Q: What does hybrid DFT (HSE06) give for Au2CaMgSn (F222)?
A: The average volume per atom is 23.3 Å3/atom.

Q: What does PET-MAD-S 1.6+D3(BJ) (machine-learned potential) give for Cs4K2Rb2Se3S (Fmm2)?
A: The average volume per atom is 43.5 Å3/atom.

As measured, Ir3Ti (Pm-3m) at ambient pressure has a volume of 14.21 Å³/atom (diffraction).
Q: What does CHGNet 0.3.0 (machine-learned potential) give for Cu3Au-type Ir3Ti (pressure: 10 GPa)?
A: The average volume per atom is 14.1 Å3/atom.

Q: What does DFT (PBEsol) give for Al3InN3Sb (Pm)?
A: The average volume per atom is 15.9 Å3/atom.

Q: What does mBEEF give for BeMgO2 (Pmc2_1)?
A: The average volume per atom is 9.1 Å3/atom.

Task: estimate the DFT (PBEsol) result for Al5P4Sb (I-4) (ε_biax = -1.5% in the (001) plane).
Answer: average volume per atom 21.6 Å3/atom

Task: estimate the DFT (r2SCAN) result for CaZn4Si3 (P4/mmm).
Answer: average volume per atom 17.4 Å3/atom

Task: estimate the DFT (PBEsol) result for Mg4Se3Te (R3m).
Answer: average volume per atom 27.8 Å3/atom

When SZn (8-layer polytype, P63mc) is measured, the volume is 19.71 Å³/atom (diffraction).
Q: What does HISS give for SZn (P4_2/mnm)?
A: The average volume per atom is 20.6 Å3/atom.

Q: What does DFT (PBEsol) give for O4SiSn (I-4) (pressure: 7.5 GPa)?
A: The average volume per atom is 12.5 Å3/atom.

Task: estimate the DFT (LDA) result for I2SeSr2 (P-3m1).
Answer: average volume per atom 36.0 Å3/atom

Task: estimate the DFT (PBEsol) result for Hf2CrN3 (Immm) (-1.5% biaxial strain in the (001) plane).
Answer: average volume per atom 10.4 Å3/atom

In the lab, unstrained CdGeP2 (I-42d) shows a volume of 22.15 Å³/atom (diffraction).
Q: What does DFT (PBEsol) give for chalcopyrite CdGeP2 (I-42d) (ε_biax = -1% in the (110) plane)?
A: The average volume per atom is 21.8 Å3/atom.

Task: estimate the r²SCAN+D4 result for Ba2ZnH6 (P-3m1) (-1.2% biaxial strain in the (0001) plane).
Answer: average volume per atom 12.9 Å3/atom

Q: What does PET-OMat-S (machine-learned potential) give for O6V2Zn (C2) (ε_biax = -0.75% in the (100) plane)?
A: The average volume per atom is 14.3 Å3/atom.

Task: estimate the DFT (PBEsol) result for Br2CsFGe (P2_1/m).
Answer: average volume per atom 28.9 Å3/atom

Q: What does PET-OMat-S (machine-learned potential) give for Cl4InMgTl (Cm)?
A: The average volume per atom is 28.7 Å3/atom.

Q: What does HSE12 give for SnV6W (Pm-3)?
A: The average volume per atom is 14.2 Å3/atom.

Task: estimate the rev-vdW-DF2 result for C3N6Sn2Zn (C2/m) (pressure: 16 GPa).
Answer: average volume per atom 11.6 Å3/atom

Measurements on BiO3Sc (C2) find a volume of 13.73 Å³/atom (diffraction).
Task: estimate the DFT (LDA) result for BiO3Sc (R-3).
Answer: average volume per atom 13.3 Å3/atom

In experiments on unstrained IrO2 (P42/mnm), the volume is 10.68 Å³/atom (diffraction).
Q: What does DFT (r2SCAN) give for rutile IrO2 (-2% [100] uniaxial strain)?
A: The average volume per atom is 10.6 Å3/atom.

Task: estimate the CAM-B3LYP result for FNaO4SZn (C2/c).
Answer: average volume per atom 11.7 Å3/atom

Q: What does OFR2 give for AuPd2Zn3 (P4/mmm) (pressure: 5 GPa)?
A: The average volume per atom is 13.9 Å3/atom.

Task: estimate the DFT (r2SCAN) result for In5PSb4 (R3m) (ε_biax = -3% in the (0001) plane).
Answer: average volume per atom 31.9 Å3/atom

Q: What does DFT (PBEsol) give for Ir6Cu3Mg2Zn (Cmm2) (remark: doubtful: it relaxed to a cell whose proportions differ from the given one's by over 8%)?
A: The average volume per atom is 13.9 Å3/atom.

Q: What does DFT (PBEsol) give for Ni6Si4Zr (P-6m2)?
A: The average volume per atom is 11.9 Å3/atom.

Q: What does r²SCAN+rVV10 give for MnPbSc (P6_3/mmc)?
A: The average volume per atom is 20.4 Å3/atom.

Q: What does GFN1-xTB (tight binding) give for Ge3Si2 (R3m)?
A: The average volume per atom is 23.4 Å3/atom.

Task: estimate the OFR2 result for In2LiPd (Fm-3m).
Answer: average volume per atom 17.3 Å3/atom

Q: What does DFT (PBEsol) give for LiMgInO3 (Imm2)?
A: The average volume per atom is 10.3 Å3/atom.

Q: What does r²SCAN-L give for AsGa4N2P (P3m1)?
A: The average volume per atom is 16.3 Å3/atom.

Task: estimate the rVV10 result for Pt3S2Se3Te (Cm) (-2% [010] uniaxial strain).
Answer: average volume per atom 21.8 Å3/atom